compound, symmetry, method, remark, result, experimental value
2H-gallium antimonide, -, TPSSh, -, "computed direct gap Eg,dir 0.659 eV", "GaSb (P63mc): band gap 0.84 eV (nanostructure, monochromated valence EELS onset)"
LiRuCl₆, "P1̄, #2", DFT-r2SCAN, doubtful, CBM effective mass 1.34 m_e, -
La₆As₂SbBi₃, "C2/m, #12", HISS, -, atomic volume 34 Å³/atom, -
Li₂MgThTe₄, "P2/m, #10", DFT-HSE06, doubtful, directionally averaged hole effective mass (harmonic mean) 0.541 m_e, -
ZrTi₂Pd₃Zn₆, "Imm2, #44", N12, -, formation energy per atom -0.4 eV/atom, -
Ru₄GeSi₃, "R3, #146", HISS, -, computed Eg 0.9 eV, -
Ag2HgSiSe3Te, Cm, DFT-HSE06, -, atomic volume 27 Å³/atom, -
MgSc₂GeO₆, "R3̄, #148", DFT-PBEsol, -, direction-averaged n(0) 2.072; birefringence (ne − no) -0.073, -